Computed values

ordered Ge$_{0.75}$Sn$_{0.25}$Se$_{0.875}$Te$_{0.125}$ [Pm]; MACE-MPA-0 (machine-learned potential); volume: 25.5 Å³/atom
Mo3ReS4Se4 [Pm], +1.2% biaxial strain in the (001) plane; PBE+D3(BJ); density of states within about 0.4 eV of the Fermi level: 0.252 states/eV per atom; energy relative to the unstrained cell: 3.176 meV/atom; mean in-plane stress, positive in tension: 2.315 GPa
Mo1 Re1 S4 [P$\bar{6}$m2]; MS2; calculated band gap: 0.00 eV
Fe4Co3Ni [I4/mmm], -2.4% biaxial strain in the (100) plane; DFT-PBE; lattice constant c: 11.06 Å; density: 8.515 g/cm³; mean distance to the nearest neighbour: 2.403 Å; shortest distance from Co to its first shell of neighbours: 2.396 Å; longest distance from Co to its first shell of neighbours: 2.480 Å; strain normal to the (100) plane: 1.787 %
HfSnSe4, sheet; PW91; work function: 5.92 eV
zinc-blende indium mononitride, -2% uniaxial strain along [111]; DFT-PBE (remark: without LO-TO splitting); top optical phonon: 447 cm-1; vs experimental value: InN (F-43m): highest zone-centre phonon = 457 cm⁻¹ (film, Raman scattering)
Cu5 Ge2 [R$\bar{3}$m], -1.2% biaxial strain in the (0001) plane; DFT-PBE; lattice constant a: 4.077 Å; lattice constant c: 20.21 Å; density: 7.926 g/cm³; mean distance to the nearest neighbour: 2.474 Å; shortest distance from Ge to its first shell of neighbours: 2.457 Å; longest distance from Ge to its first shell of neighbours: 2.908 Å
Al2 Bi1 La1 O6 [P4/mmm]; SevenNet-0 (machine-learned potential); elastic constant C44: 121.5 GPa; Poisson's ratio (Hill average): 0.269; longitudinal speed of sound in a polycrystal: 6.725 km/s; transverse speed of sound in a polycrystal: 3.783 km/s; elastic Debye temperature: 564.4 K
Sc2LuAlO6 [R3]; DFT (LDA); mean electron mass: 3.38 m_e
As2 Mn1 Ni1 Sr1 [I$\bar{4}$m2]; SevenNet-0 (machine-learned potential); lowest optical phonon at the zone centre (negative if imaginary): 68.02 cm⁻¹
Tl4V2O7 [P-3m1]; PW91; calculated band gap: 2.61 eV
Al3 N2 P1 [P3m1]; DFT-PBEsol; density: 2.939 g/cm³; mean distance to the nearest neighbour: 1.968 Å; lattice constant a: 3.291 Å; lattice constant c: 8.431 Å; mean distance from the Al site to its first shell of neighbours: 1.959 Å
ordered Ca$_{0.5}$Sr$_{0.5}$SnO$_{3}$ [P4/mmm]; DFT-PBEsol; energy of formation: -2.25 eV/atom
Ge2 Ir1 Ni1 [Pmn2$_{1}$], +3% biaxial strain in the (001) plane; PET-OMAD-S (machine-learned potential); volume: 14.7 Å³/atom
ZB indium monophosphide, -1.5% biaxial strain in the (001) plane; PBE+D3(BJ); volume: 25.4 Å³/atom; vs experimental value: unstrained InP (F-43m): volume = 25.27 Å³/atom (diffraction)
W3Mo4 [R3m]; DFT-PBEsol; lattice constant a: 2.973 Å; lattice constant c: 43.66 Å; density: 13.94 g/cm³; mean distance to the nearest neighbour: 2.690 Å
Ge1 Si1 W1 [Pm]; PET-OMAD-S (machine-learned potential); energy of formation: -0.22 eV/atom
C2 N2 Sr1 Te2 [C2/c]; DFT-r2SCAN (remark: doubtful); hole mass (harmonic mean over directions): 1.288 m_e
AgNi2Sb [R-3m], at 4.5 GPa; DFT-r2SCAN; volume: 14.5 Å³/atom
Ge2 Hf1 N8 Si3 [C2]; DFT-PBEsol; volume: 10.9 Å³/atom
MgInAlO4 [R3m]; mBJ; calculated band gap: 4.61 eV
ordered Mg$_{0.5}$Zn$_{0.5}$O [P4/mmm]; GW (G0W0@PBE); calculated smallest direct gap: 4.452 eV; vs experimental value: Mg0.5Zn0.5O (alloy, P63mc): band gap = 4.5 eV (film)
Co1 Pb1 Th1 [P$\bar{6}$2m]; r2SCAN+rVV10; energy of formation: -0.25 eV/atom
Bi1 S3 Sb1 [Immm], at 2 GPa; r2SCAN+D3(BJ); volume: 23.4 Å³/atom